Simulation summary

Q: What does DFT-LDA give for MoSi2-type Ti2Pd (-0.75% uniaxial strain along [100])?
A: The volume is 15.0 Å³ per atom.
As measured, unstrained Ti2Pd (I4/mmm) has a volume of 16.00 Å³/atom (diffraction).

Task: estimate the r²SCAN result for ordered MgS0.5Te0.5 (space group #122).
Answer: mean electronic relative permittivity 4.512, long-wavelength refractive index (mean over directions) 2.124 and birefringence (extraordinary less ordinary index) 0.006

Q: What does r²SCAN give for V2Al3Zn3 (space group C222)?
A: The density of states within about 0.4 eV of the Fermi level is 0.382 states/eV per atom, the spin polarisation near the Fermi level is -76.47 % and the largest spin moment on one atom is 1.610 μB.

Task: estimate the MS2 result for HfPt3B (space group #221).
Answer: density of states within about 0.2 eV of the Fermi level 0.751 states/eV per atom

Task: estimate the r²SCAN result for Mo6CuAl (space group #200).
Answer: volume 14.9 Å³ per atom

Task: estimate the HSE result for GePb2Si2C4Sn (space group #1) (+0.5% uniaxial strain along [001]) (remark: without LO-TO splitting).
Answer: highest zone-center phonon frequency 742 cm⁻¹

Task: estimate the HSE result for Cs5H3F2 (space group C2/m) (remark: doubtful: it includes the strain energy of another functional's geometry).
Answer: formation energy -1.19 eV per atom

Q: What does GGA-PBEsol give for Mg4TaNbN6 (space group #8) (at 2.5 GPa)?
A: The volume is 12.0 Å³ per atom.

Task: estimate the Stillinger-Weber (force field) result for Cd3Hg2SeTe4 (space group R3m) (-0.8% biaxial strain in the (10-10) plane).
Answer: energy relative to the unstrained cell 0.980 meV/atom and mean in-plane stress, positive in tension -0.604 GPa

Task: estimate the r²SCAN result for InGaBP3 (space group #156) (+1% biaxial strain in the (0001) plane, other dimensions held).
Answer: energy relative to the unstrained cell 2.206 meV/atom and mean in-plane stress, positive in tension 1.897 GPa

Q: What does r²SCAN give for SrCaPt2Ga (space group #44) (-0.5% biaxial strain in the (010) plane)?
A: The lattice constant a is 4.223 Å, the lattice constant b is 5.733 Å, the lattice constant c is 9.197 Å, the density is 8.764 g/cm³, the mean distance to the nearest neighbour is 2.779 Å and the shortest distance from Ca to its first shell of neighbours is 3.091 Å.

Q: What does MACE-MPA-0 (machine-learned potential) give for CeSn3O8 (space group #221) (remark: doubtful: the cell is unstable against strain in DFT)?
A: The shear modulus (Hill average) is 43.81 GPa, the Young's modulus (Hill average) is 121.0 GPa and the Poisson's ratio (Hill average) is 0.381.

Task: estimate the rVV10 result for La3H3I2ClBr3 (space group #8).
Answer: formation energy -1.78 eV per atom

Q: What does rVV10 give for HgSe (space group #62) (-0.75% biaxial strain in the (100) plane)?
A: The volume is 28.7 Å³ per atom.
Experiment gives unstrained HgSe (F-43m) a volume of 28.07 Å³/atom (diffraction).

Task: estimate the PBEsol+SOC result for Ni4Au (space group #12) (on the lattice of Pt4Au).
Answer: density of states within about 0.2 eV of the Fermi level 1.954 states/eV per atom, largest spin moment on one atom 0.735 μB and largest orbital moment on one atom, in size 0.101 μB

Q: What does GGA-PBEsol give for Ag2CO3 (space group P21/m) (-1.5% biaxial strain in the (010) plane) (remark: without LO-TO splitting)?
A: The highest zone-center phonon frequency is 1496 cm⁻¹.